When CoAl (cobalt aluminide) in P213 is calculated with LDA (remark: doubtful: it includes the strain energy of another functional's geometry), the E_f is -0.50 eV/atom. As measured, CoAl (Pm-3m) has a formation enthalpy of -110 kJ/mol (thermochemical measurement). We ran PBEsol on Al3B3N3SbP2 in P31m and found that its E_f is -0.60 eV/atom. We ran r2SCAN on RhCo3 in P63/mmc and found that its E_f is -0.02 eV/atom. We ran LDA on SrSbO3 in R3 (remark: doubtful: it includes the strain energy of another functional's geometry) and found that its E_f is -2.32 eV/atom. We ran TM on Co3NiSe4S4 in C2/m (remark: doubtful: it includes the strain energy of another functional's geometry) and found that its E_f is -0.37 eV/atom. When Fe2Co2Ni5Au3 in Cm is calculated with HSE06 (remark: doubtful: it includes the strain energy of another functional's geometry), the E_f is -0.06 eV/atom. We ran vdW-DF3-opt2 on Sc4BBrCl4 in C2/m (remark: doubtful: it includes the strain energy of another functional's geometry) and found that its E_f is -1.80 eV/atom. We ran r2SCAN on Pb2Sn2SeTe2S in Pm (remark: doubtful: it includes the strain energy of another functional's geometry) and found that its E_f is -0.43 eV/atom. We ran HSE06 on Sc2MoGa5 in I4mm (remark: doubtful: it includes the strain energy of another functional's geometry) and found that its E_f is -0.43 eV/atom. When MgAg2TiSe4 in I-4 is calculated with r2SCAN, the E_f is -0.85 eV/atom. We ran MACE-MPA-0+D3(BJ) (machine-learned potential) on 6H-lead(II) iodide in P3m1 and found that its E_f is -0.96 eV/atom. Experimentally, PbI2 (P-3m1) has a formation enthalpy of -175.5 kJ/mol (standard enthalpy quoted from a thermochemical table). When Ca3Bi2Sb in P63/mcm is calculated with PBEsol, the E_f is -0.83 eV/atom. We ran LDA on Ca2RuZn6 in P-3m1 (remark: doubtful: it includes the strain energy of another functional's geometry) and found that its E_f is -0.14 eV/atom. When Y6P2SbAs3 in Cm is calculated with r2SCAN, the E_f is -1.76 eV/atom. When Sc4Rh8TlInAl2 in I4/mmm is calculated with PET-OMAD-S (machine-learned potential), the E_f is -0.89 eV/atom. We ran LDA on Ti2NbAl3 in P-3m1 (remark: doubtful: it includes the strain energy of another functional's geometry) and found that its E_f is -0.28 eV/atom. We ran PBEsol on Co3NiCu4 in P3m1 and found that its E_f is 0.10 eV/atom. When Ca6PdSb2 in P-62m is calculated with LDA (remark: doubtful: it includes the strain energy of another functional's geometry), the E_f is -0.77 eV/atom. When Mg5Zr4 in I4/mmm is calculated with AM05 (remark: doubtful: it includes the strain energy of another functional's geometry), the E_f is 0.02 eV/atom. When CaCu2Al in R-3m is calculated with r²SCAN+D3(BJ), the E_f is -0.24 eV/atom. When monoclinic Ba2BiSbO6 is calculated with LDA (remark: doubtful: it includes the strain energy of another functional's geometry), the E_f is -2.37 eV/atom. When Sr2NiH5 in I4mm is calculated with MACE-MPA-0 (machine-learned potential), the E_f is -0.53 eV/atom. We ran SCAN on Lu4S3O4 in Amm2 (remark: doubtful: it includes the strain energy of another functional's geometry) and found that its E_f is -3.12 eV/atom. When LaNiSiN in P4/nmm is calculated with LDA (remark: doubtful: it includes the strain energy of another functional's geometry), the E_f is -1.24 eV/atom. When CdYCu in P-62m is calculated with OFR2, the E_f is -0.33 eV/atom. When Pd6AuZn2 in Fmmm is calculated with PBEsol, the E_f is -0.30 eV/atom. We ran PET-OMat-S (machine-learned potential) on Pb2Sn2SSe3 in P4mm and found that its E_f is -0.49 eV/atom. When Zr3TiSe8 in R-3m is calculated with rVV10, the E_f is -1.23 eV/atom. We ran PET-OMat-S (machine-learned potential) on Sc5BiSb3Te in Cmcm and found that its E_f is -0.92 eV/atom. We ran HSE06 on Ti3Ru3Ni2Al2 in Amm2 (remark: doubtful: it includes the strain energy of another functional's geometry) and found that its E_f is -0.81 eV/atom. When La2Zr3Zn2 in R3m is calculated with PBEsol, the E_f is -0.08 eV/atom. When Ta3TiV6Cu2 in R3m is calculated with r2SCAN, the E_f is -0.01 eV/atom.